DFT results

PBEsol0 gives Sn5S7Se3 in P3m1 (P3m1 order with 10% unlike pairs) a calculated energy gap of 1.9 eV. Measurements on SnS1.4Se0.6 (alloy, P-3m1) find a band gap of 1.65 eV (300 K, optical absorption).
r²SCAN predicts that CoAl2O4 in #227 (remark: not the ground state) has a mass per unit volume of 4.432 g cm⁻³, an average nearest-neighbour interatomic distance of 1.920 angstrom, a unit cell dimension a of 8.094 angstrom and an average distance from the Al site to its 6 nearest neighbors of 1.914 angstrom. Experimentally, it has a density of 4370 kg/m³ (291 K) and a = 8.105 Å (spinel).